| formula | symmetry | case | theory | remark | highest Γ-point phonon frequency [cm⁻¹] | experiment |
|---|---|---|---|---|---|---|
| TlScGeI₆ | P312, trigonal | - | DFT (r2SCAN) | without LO-TO splitting | 208 | - |
| ruthenium cobalt gallium germanide RuCoGaGe | F4̄3m, cubic | - | AM05 | without LO-TO splitting | 221 | - |
| mercury fluoride HgF₂ | Pnma, orthorhombic | - | DFT (PBEsol) | without LO-TO splitting | 367 | - |
| Ag₂CuCoBa₄N₂ | I4/mmm, tetragonal | - | SevenNet-l3i5 (machine-learned potential) | without LO-TO splitting | 665 | - |
| cesium zinc bismuth fluoride CsZnBiF₆ | P312, trigonal | (101̄0) plane strained biaxially by -1% | DFT (r2SCAN) | without LO-TO splitting | 437 | - |
| palladium tin fluoride PdSnF₆ | R3̄, rhombohedral | (0001) plane strained biaxially by +1.5% | PET-MAD-S 1.6 (machine-learned potential) | without LO-TO splitting | 527 | - |
| Ti4C2SbTe | P-6m2 | - | PET-OMat-S (machine-learned potential) | without LO-TO splitting | 555 | - |
| SnBe₂GeP₄ | I4̄, tetragonal | (001)-plane biaxial strain: -1.5%, cell clamped out of plane | hybrid DFT (HSE06) | without LO-TO splitting | 641 | - |
| cesium molybdenum fluoride Cs₂MoF₅ | P4/mmm, tetragonal | (001) plane strained biaxially by -0.75% | DFT (PBEsol) | not the ground state; without LO-TO splitting | 503 | - |
| beta-Ge3N4 | P63/m | - | DFT (r2SCAN) | without LO-TO splitting | 916 | Ge3N4 (Fd-3m): highest zone-centre phonon = 854 cm⁻¹ (polycrystal, Raman) |
| Ba-Sr-Ag compound BaSrAg₄ | Immm, orthorhombic | - | DFT (r2SCAN) | without LO-TO splitting | 140 | - |
| NaYSSe | Cmmm, orthorhombic | - | MACE-MPA-0 (machine-learned potential) | without LO-TO splitting | 302 | - |
| bismuth copper oxide BiCuO₄ | Cmmm, orthorhombic | - | hybrid DFT (HSE06) | without LO-TO splitting | 716 | - |
| lithium silver gallium telluride LiAgGa₂Te₄ | I4̄, tetragonal | - | DFT (r2SCAN) | without LO-TO splitting | 314 | - |
| Ta₂CSe₂ | R3̄m, rhombohedral | - | rVV10 | without LO-TO splitting | 556 | - |
| calcium vanadium zinc fluoride CaVZnF₆ | P312, trigonal | (0001) plane strained biaxially by +3.6% | DFT (PBEsol) | without LO-TO splitting | 427 | - |
| Ir₂LaB₂N | I4/mmm, tetragonal | [001] axis strained uniaxially by +1.6% | DFT (PBEsol) | without LO-TO splitting | 1068 | - |
| tetragonal rutile SnO₂ | - | (100) plane strained biaxially by +3% | hybrid DFT (HSE06) | without LO-TO splitting | 750 | unstrained SnO2 (P42/mnm): highest zone-centre phonon = 781 cm⁻¹ (Raman) |
| AgFr₂AsCl₆ | Fm3̄m, cubic | (001) plane strained biaxially by -1.2% | DFT (r2SCAN) | without LO-TO splitting | 264 | - |
| silver lead bromide Ag₂PbBr₄ | C2/m, monoclinic | (010) plane strained biaxially by -0.75% | MACE-MPA-0 (machine-learned potential) | without LO-TO splitting | 152 | - |
| calcium iron oxide CaFeO₄ | I4̄, tetragonal | in the unit cell of CaRuO₄ | DFT (r2SCAN) | without LO-TO splitting | 847 | - |
| Zn-Nb-Cu compound ZnNbCu₄ | F4̄3m, cubic | - | DFT (r2SCAN) | without LO-TO splitting | 372 | - |
| Ca-Au-Ga compound Ca₂Au₃Ga | Pmm2, orthorhombic | - | PET-OMat-S (machine-learned potential) | without LO-TO splitting | 192 | - |
| B₂S₂Te₉ | C2, monoclinic | - | HSE06+D3(BJ) | without LO-TO splitting | 576 | - |